Computed values

* tetragonal CaSr2BN3 (space group P4/mmm): sX-LDA calculated bandgap energy 1.18 eV
* Hf2TaNbS8 (space group P3m1): HSE calculated bandgap energy 0.00 eV
* tetragonal CuNaPb2S2F2 (space group P-4m2): GGA-PBEsol average electron effective mass 0.51 m₀
* tetragonal In3AuP2Te2 (space group P-4m2): N12 calculated bandgap energy 0.00 eV
* cubic Sn2Ir (space group Fm-3m), -0.8% biaxial strain in the (001) plane: BLYP volume per atom 23.6 Å3/atom [experiment: unstrained Sn2Ir (Fm-3m): volume = 21.22 Å³/atom (diffraction)]
* monoclinic Al3GaTlO8 (space group Cm): mBEEF (remark: doubtful: the average over energy may be far from the value at the Fermi level itself, and can even change the other way) density of states within about 0.4 eV of the Fermi energy 0.436 states/eV per atom
* triclinic C4H5PO4S (space group P-1): HSE06+D3(BJ) calculated bandgap energy 4.01 eV
* triclinic Mg2Cd8SeSTe8 (space group P1), at 6 GPa: GGA-PBEsol calculated direct band gap 1.118 eV
* rhombohedral Mg7S3Te4 (space group R3m): GGA-PBEsol average electron effective mass 0.23 m₀
* cubic InBr (space group Pm-3m): PET-MAD-S 1.6 (machine-learned potential) volume per atom 31.5 Å3/atom [experiment: InBr (Cmcm): volume = 32.67 Å³/atom (diffraction)]
* tetragonal GaInTi6N2 (space group P4/mmm): vdW-DF2 volume per atom 15.1 Å3/atom
* tetragonal CO2 (space group P42/mnm), at 4 GPa: rVV10 volume per atom 11.4 Å3/atom [experiment: CO2 (Pa-3) at ambient pressure: volume = 14.82 Å³/atom (150 K, diffraction)]
* TiAg2Al4 (space group R-3m): r²SCAN E_f -0.14 eV/atom
* rhombohedral Sr2SbI (space group R-3m): PET-OMat-S (machine-learned potential) (remark: without LO-TO splitting) highest phonon wavenumber at q = 0 (without LO–TO splitting) 130 cm⁻¹
* tetragonal ScRuBi2O6 (space group P4/mmm): DFT-LDA magnetic moment 0.00 μB/atom
* orthorhombic Pd3AgNb6 (space group Amm2): r2SCAN+SOC density of states within about 0.2 eV of the Fermi energy 0.725 states/eV per atom
* tetragonal Al4Co5Ge (space group P4/mmm), spins ferromagnetic: GGA-PBEsol E_f -0.53 eV/atom
* triclinic CdAg2SiSTe3 (space group P1), P1 order with 50% unlike pairs: PET-MAD-S 1.6 (machine-learned potential) isotropic shear modulus μ (Hill approximation) 13.54 GPa, polycrystalline Young's modulus (Hill) 36.80 GPa, Γ-point frequency of the computational cell's topmost phonon branch 488.2 cm⁻¹, total energy with respect to the Cm configuration with 67% unlike-atom pairs 5.513 meV/atom, ν_VRH 0.358, polycrystalline P-wave velocity 3.334 km/s
* tetragonal PbAg2BeS4 (space group I-42m): PET-MAD-S 1.6 (machine-learned potential) K0 59 GPa
* trigonal Al4Ga2As3N3 (space group P3m1): vdW-DF-C09 density of states within about 0.4 eV of the Fermi energy 0.095 states/eV per atom
* trigonal MoRu3N2 (space group P3m1): AM05 density of states within about 0.2 eV of the Fermi energy 0.758 states/eV per atom
* rhombohedral Sn2NiMgO6 (space group R3), spins alternating (0001) planes: HSE largest atomic spin magnetic moment 1.736 Bohr magnetons
* orthorhombic Al6Ag6WMoTi2 (space group Fmmm): GGA-PBEsol volume per atom 15.9 Å3/atom
* hexagonal Hf3V3GeSi2 (space group P-62m): GAM density of states within about 0.2 eV of the Fermi energy 0.981 states/eV per atom